{"formula": "Ti₄AlGeC₂", "sg": "No. 187", "xc": "PET-OMat-S (machine-learned potential)", "cell volume per atom [Å³/atom]": 13.7}
{"formula": "CsGeTaS₅", "sg": "No. 2", "case": "under biaxial strain of +1.2% in the (001) plane", "xc": "DFT (r2SCAN)", "cell volume per atom [Å³/atom]": 27.9}
{"formula": "In₅AlP₅Sb", "sg": "No. 156", "case": "uniaxially strained by -1% along [11̄00]", "xc": "vdW-DF2", "cell volume per atom [Å³/atom]": 28.8}
{"formula": "Ta4Mo3Ir", "sg": "Pmmm", "case": "+2.4% biaxial strain in the (001) plane", "xc": "hybrid DFT (HSE06)", "cell volume per atom [Å³/atom]": 16.7}
{"formula": "CIN", "sg": "No. 59", "xc": "rev-vdW-DF2", "cell volume per atom [Å³/atom]": 26.0}
{"formula": "Ag₂GeS₃", "sg": "No. 36", "xc": "DFT-PBEsol", "cell volume per atom [Å³/atom]": 21.6, "experimental value": "volume 22.06 Å³/atom (diffraction)"}
{"formula": "Ru₂SiGe", "sg": "No. 164", "xc": "DFT-PBEsol", "cell volume per atom [Å³/atom]": 13.0}
{"formula": "Hf₆TlGaN", "sg": "No. 216", "xc": "DFT-PBEsol", "cell volume per atom [Å³/atom]": 18.5}
{"formula": "Ir₂P₃N", "sg": "No. 4", "xc": "DFT-PBEsol", "cell volume per atom [Å³/atom]": 13.7}
{"formula": "ZnO (zinc(II) oxide)", "sg": "No. 160", "xc": "rigid-ion Morse (force field)", "cell volume per atom [Å³/atom]": 11.6, "experimental value": "ZnO (P63mc): volume 11.80 Å³/atom (diffraction)"}
{"formula": "WPt₂Cd", "sg": "No. 123", "xc": "hybrid DFT (HSE06)", "cell volume per atom [Å³/atom]": 16.1}
{"formula": "U₂PN₂", "sg": "No. 164", "xc": "SevenNet-0 (machine-learned potential)", "cell volume per atom [Å³/atom]": 16.2}
{"formula": "CdIn2SnAs3P", "sg": "Cm", "case": "Cm order with 67% unlike pairs", "xc": "PET-OMAD-S (machine-learned potential)", "cell volume per atom [Å³/atom]": 27.4}
{"formula": "Fe12Co3Ni", "sg": "Pm-3m", "xc": "SOGGA", "cell volume per atom [Å³/atom]": 10.9}
{"formula": "TaNbAs₂", "sg": "No. 44", "case": "under biaxial strain of +2.4% in the (001) plane", "xc": "DFT (r2SCAN)", "cell volume per atom [Å³/atom]": 17.9}
{"formula": "ScPtAu₇", "sg": "No. 44", "xc": "DFT-PBEsol", "cell volume per atom [Å³/atom]": 16.9}
{"formula": "Na₂SeCl₂Br₄", "sg": "No. 87", "xc": "hybrid DFT (HSE06)", "cell volume per atom [Å³/atom]": 29.1}
{"formula": "SrIrGe₃", "sg": "No. 107", "case": "uniaxially strained by +0.75% along [110]", "xc": "DFT (r2SCAN)", "cell volume per atom [Å³/atom]": 20.4}
{"formula": "NiPtBi₃", "sg": "No. 11", "case": "uniaxially strained by +0.75% along [001]", "xc": "DFT (r2SCAN)", "cell volume per atom [Å³/atom]": 23.5}
{"formula": "TaMoNiAl", "sg": "No. 216", "xc": "rMS-RPBEl", "cell volume per atom [Å³/atom]": 14.7}
{"formula": "Cu2CoAl4", "sg": "P4/mmm", "xc": "DFT (LDA)", "cell volume per atom [Å³/atom]": 13.2}
{"formula": "ZnIn2SnO6", "sg": "R3", "xc": "hybrid DFT (HSE06)", "cell volume per atom [Å³/atom]": 12.1}
{"formula": "BiTe (bismuth monotelluride)", "sg": "No. 225", "xc": "DFT (r2SCAN)", "cell volume per atom [Å³/atom]": 33.8, "experimental value": "volume 33.85 Å³/atom (diffraction)"}
{"formula": "W (tungsten)", "sg": "No. 227", "xc": "vdW-DF3-opt2", "cell volume per atom [Å³/atom]": 16.5, "experimental value": "W (Im-3m): volume 15.85 Å³/atom (diffraction)"}